Computed values

strontium zinc aluminum silicide (SrZn2AlSi) (Imm2, no. 44), fixed CaZn2AlSi cell by HSE06 → theoretical bandgap 0.00 eV
cesium yttrium cadmium chloride (CsYCdCl6) (P312, no. 149) by PBE0-1/3 → theoretical bandgap 7.08 eV
hafnium titanium selenide (HfTi2Se6) (P-31m, no. 162) by vdW-DF-C09 → theoretical bandgap 0.00 eV
intermetallic PtMn (Pm-3m, no. 221) by GW (G0W0 from PBE) (remark: not the ground state) → theoretical bandgap 0.00 eV [experiment: PtMn (P4/mmm): band gap = 0 eV (metallic, no gap)]
yttrium copper manganese germanide (YCuMnGe2) (I-4m2, no. 119) by PBEsol+DMFT → theoretical bandgap 0.00 eV
hexagonal BaBr2 (P-62m) by LDA → theoretical bandgap 3.60 eV
intermetallic CrWMo2Pt8 (I4/mmm, no. 139) by WC → theoretical bandgap 0.00 eV
ordered Ga0.5Al0.5BN2 (Cm, no. 8) by LAK → theoretical bandgap 4.88 eV
cesium rubidium magnesium hydride (Cs2RbMg3H9) (R-3m, no. 166), under uniaxial strain of -3% in the [11-20] direction, other dimensions fixed by HSE06 → theoretical bandgap 3.89 eV
ordered In0.25Al0.75As (I-42m, no. 121) by r2SCAN+D4+SOC → theoretical bandgap 1.76 eV
nickel indium germanide (Ni3In2Ge) (P6/mmm, no. 191), -2.4% (11-20) biaxial strain by PBEsol → theoretical bandgap 0.00 eV
ordered InSnI0.5Br2.5 (Cm, no. 8) by HSE06 → theoretical bandgap 2.40 eV
Rb2HOCl (P2_1/m, no. 11) by LDA → theoretical bandgap 3.63 eV
In3Al2P3As2 (Imm2), +2% biaxial strain in the (001) plane by r2SCANh → theoretical bandgap 1.71 eV
ZrNbMo4 (P-3m1), on the lattice of WNbMo4 by optB86b-vdW → theoretical bandgap 0.00 eV
PbBrI (P2_1/m, no. 11) by rVV10 → theoretical bandgap 2.16 eV
intermetallic SrCa2Zn2Ga2 (R-3m, no. 166) by r2SCAN → theoretical bandgap 0.00 eV
intermetallic WPtCu (P4/nmm, no. 129), +2% (110) biaxial strain by PBEsol → theoretical bandgap 0.00 eV
Mg6SO3Se2 (P1, no. 1), at a pressure of 6 GPa by GW (G0W0 from HSE06) → theoretical bandgap 4.99 eV
ZrPd2Ag (I4/mmm) by r2SCAN → theoretical bandgap 0.00 eV
intermetallic TaMo7 (P4/mmm, no. 123) by BLYP → theoretical bandgap 0.00 eV
ScCl2Br (C2/m, no. 12) by DD-RSH-CAM → theoretical bandgap 6.60 eV
chalcopyrite ZnSiP2, uniaxial strain ε = -3% along [110] by r2SCAN → theoretical bandgap 1.48 eV [experiment: unstrained ZnSiP2 (chalcopyrite, I-42d): band gap = 2.1 eV]
Ra2LaSbO6 (R-3, no. 148) by DD-r2SCANH → theoretical bandgap 6.80 eV
CdI2-type TiTe2 by LDA → theoretical bandgap 0.00 eV [experiment: band gap = 0 eV (metallic, no gap)]
Hf5Pd (P4/mmm) by PBEsol → theoretical bandgap 0.00 eV
scheelite YNbO4 by HSE06 → theoretical bandgap 5.46 eV [experiment: YNbO4 (C2/c): band gap = 4.1 eV (powder, absorption edge and luminescence excitation)]
zinc indium aluminum sulfide (ZnInAlS4) (I-4, no. 82), -3% (100) biaxial strain by HSE06 → theoretical bandgap 3.22 eV
intermetallic BaYPt2 (P4/mmm, no. 123) by HSEsol+SOC → theoretical bandgap 0.00 eV
intermetallic SrMgAg (I4/mmm, no. 139) by r2SCAN → theoretical bandgap 0.00 eV
ordered Sn0.25Ge0.5Si0.25O2 (Immm, no. 71) by HSE06 → theoretical bandgap 4.01 eV
gamma-TiAl (P4/mmm), -2% uniaxial strain along [001] by HISS → theoretical bandgap 0.00 eV [experiment: unstrained TiAl (phase not stated): band gap = 0 eV (metallic, no gap)]